Calculated properties

Compound & Symmetry & Case & Method & Remark & Result & measured \\
\hline
tetragonal PdPt$_2$Fe & P4/mmm & - & r2SCAN+rVV10 & not the ground state & ΔE$_f$ -0.26 eV per atom & - \\
monoclinic Sr$_2$CAs$_2$ClBr & Cm & - & WC & - & V/N 28.6 Å³ per atom & - \\
trigonal Sc$_6$O & P$\bar{3}$1m & pressure: 2 GPa & MACE-MPA-0 (machine-learned potential) & - & lowest optical phonon frequency at Γ (imaginary shown as negative) 147.1 cm-1 & - \\
YAlSi2O7 & C2 & - & SG4 & - & relative permittivity ε$_r$ (electronic contribution, averaged over directions) 3.282; static refractive index n(0) averaged over directions 1.812 & - \\
hexagonal La$_2$O$_3$ & - & [1$\bar{1}$00] axis strained uniaxially by -1% & PBEsol & - & computed bandgap 3.78 eV & unstrained La2O3 (P-3m1): band gap = 6.0 eV \\
rhombohedral BaSb$_2$O$_4$ & R$\bar{3}$m & - & r2SCAN+D4 & - & V/N 19.3 Å³ per atom & - \\
tetragonal KRbO & P4$_2$/mmc & - & HSE06 & - & computed bandgap 2.73 eV & - \\
NbNi2 & Fd-3m & - & optB86b-vdW & - & average DOS within approximately ±0.2 eV of the Fermi level 1.737 states/eV per atom & - \\
orthorhombic Ti$_2$Hf$_2$N$_3$ & Imm2 & - & r2SCAN & doubtful: the average over energy may be far from the value at the Fermi level itself, and can even change the other way & average DOS within approximately ±0.2 eV of the Fermi level 0.406 states/eV per atom & - \\
trigonal Mg$_2$NaCsSb$_2$ & P$\bar{3}$m1 & - & HSE06 & - & computed E$_g$ (direct) 1.936 eV; directional harmonic mean hole mass ⟨1/m$_h$*⟩⁻¹ 0.705 m_e; G$_{Hill}$ 15.72 GPa; Young's modulus E in the Hill approximation 38.75 GPa; elastic stiffness constant C$_{11}$ 58.12 GPa; elastic stiffness constant C$_{12}$ 18.04 GPa & - \\
CdZn3Se4 & P-43m & - & PBEsol & - & ΔE$_f$ -0.63 eV per atom & - \\
orthorhombic InNi$_2$Au & F222 & - & HSE06 & - & computed bandgap 0.00 eV & - \\
trigonal Mg$_2$BaN$_2$ & P$\bar{3}$m1 & pressure: 12 GPa & r2SCAN & - & cell parameter a 3.535 angstrom; cell parameter along the c axis 6.523 angstrom; crystal density 5.033 g/cm^3; average nearest-neighbor distance 2.249 angstrom; shortest Mg–neighbor distance in the first coordination shell 2.111 angstrom; longest Mg–neighbour distance in the first coordination sphere 2.155 angstrom & - \\
trigonal Pd$_2$MgCaSi$_2$ & P$\bar{3}$m1 & fixed CaMgPd$_2$Ga$_2$ cell & HISS & - & average DOS within approximately ±0.2 eV of the Fermi level 0.346 states/eV per atom & - \\
tetragonal In$_2$ScYN$_4$ & P4mm & [001] axis strained uniaxially by -2% & PET-OMAD-S (machine-learned potential) & - & V/N 12.6 Å³ per atom & - \\
monoclinic GaAl$_3$Sr$_2$S$_4$Se$_4$ & Pm & - & r2SCAN & - & electron effective mass m* 0.70 m_e & - \\
tetragonal Al$_4$Cu$_4$WCr$_3$ & I4mm & - & MACE-MPA-0 (machine-learned potential) & - & K$_0$ 168 GPa & - \\
Cu3PS4 & Pmn21 & +1.6% biaxial strain in the (001) plane & PBEsol & - & V/N 17.1 Å³ per atom & unstrained Cu3PS4 (Pmn21): volume = 17.52 Å³/atom (diffraction) \\
LaPdCu2 & R3m & - & PET-OMat-S (machine-learned potential) & - & elastic stiffness constant C$_{44}$ 20.82 GPa; Poisson's ratio (Voigt–Reuss–Hill average) 0.347; aggregate compressional wave velocity V$_P$ 3.799 km/s; transverse sound velocity v$_t$ of the polycrystalline aggregate 1.839 km/s; Debye temperature (elastic) 228.2 K & - \\
rhombohedral BiSnInPd$_3$ & R3 & fixed Au$_3$InSnBi cell & PBEsol & without LO-TO splitting & ω$_{max}$(Γ) 144 cm-1 & - \\
tetragonal Mo$_4$W$_5$ & I4/mmm & - & r2SCAN+SOC & - & average DOS within approximately ±0.2 eV of the Fermi level 0.438 states/eV per atom & - \\
hexagonal ScKPo$_2$ & P6$_3$/mmc & - & r2SCAN & - & V/N 35.3 Å³ per atom & - \\
hexagonal TaNaSe$_2$ & P$\bar{6}$m2 & - & PET-OMat-S+D3(BJ) (machine-learned potential) & - & V/N 19.7 Å³ per atom & - \\
rhombohedral Sn$_2$SrN$_2$ & R$\bar{3}$m & - & vdW-DF2 & without LO-TO splitting & ω$_{max}$(Γ) 469 cm-1 & - \\
hexagonal AlNaPH & P6$_3$mc & - & r2SCAN & without LO-TO splitting & ω$_{max}$(Γ) 1671 cm-1 & - \\
monoclinic Sc$_2$S$_2$O$_6$ClF & Pm & - & SevenNet-0 (machine-learned potential) & - & V/N 16.5 Å³ per atom & - \\
cubic PbZn$_4$GeO$_8$ & F$\bar{4}$3m & - & PBEsol & - & lowest optical phonon frequency at Γ (imaginary shown as negative) 80.90 cm-1 & - \\
trigonal BiAlKH & P3m1 & - & AFQMC & - & cohesion energy 2.696 eV per atom & - \\
rhombohedral ZnHg$_2$MgS$_4$ & R3m & - & r2SCAN & - & computed bandgap 0.97 eV & - \\
tetragonal BiZnTa & I4/mmm & - & LDA & - & lowest optical phonon frequency at Γ (imaginary shown as negative) 73.64 cm-1 & - \\
rhombohedral Al$_2$In$_3$P$_4$Sb & R3m & +4.5% biaxial strain parallel to (0001) & r2SCAN & - & V/N 26.9 Å³ per atom & - \\
AlB2-type ZrB$_2$ & - & shear strain of +2.25% between the [11$\bar{2}$0] and [1$\bar{1}$00] directions & PBEsol & without LO-TO splitting & ω$_{max}$(Γ) 817 cm-1 & - \\